{"formula": "MoGeSi", "sg": "I4mm", "case": "(100) slab, 8.2 Å slab", "xc": "optB88-vdW", "workfunction [eV]": 4.86}
{"formula": "CoNiSi4", "sg": "P4/mmm", "case": "(101) surface, 6.2 Å film", "xc": "GGA-PBE", "workfunction [eV]": 4.89}
{"formula": "Pt2Mo-type Ni2Mo", "case": "(110) slab, 8.4 Å slab", "xc": "GGA-PBE", "workfunction [eV]": 4.97}
{"formula": "Al2CuS4", "sg": "R3m", "case": "sheet, thickness 1 layer", "xc": "LDA", "remark": "doubtful", "workfunction [eV]": 6.84}
{"formula": "Ag", "sg": "R-3m", "case": "(10-11) slab, 9.8 Å slab", "xc": "r²SCAN", "workfunction [eV]": 4.37, "experiment": "Ag (phase not stated): work function 4.5 eV (W0 in W = W0 + alpha T, extrapolated to 0 K, thermionic emission)"}
{"formula": "rock-salt TiC", "sg": "Fm-3m", "case": "(001) surface, 17.2 Å film", "xc": "GGA-PBE", "workfunction [eV]": 4.52, "experiment": "work function 3.8 eV ((001) face, experiment quoted from Oshima et al.)"}
{"formula": "MoSeTe", "sg": "P63mc", "case": "sheet, layer count 4", "xc": "rev-vdW-DF2", "remark": "doubtful", "workfunction [eV]": 5.69}
{"formula": "WTaGe2Si2", "sg": "C2/m", "case": "(100) slab, 16.4 Å slab", "xc": "GGA-PBEsol", "workfunction [eV]": 4.31}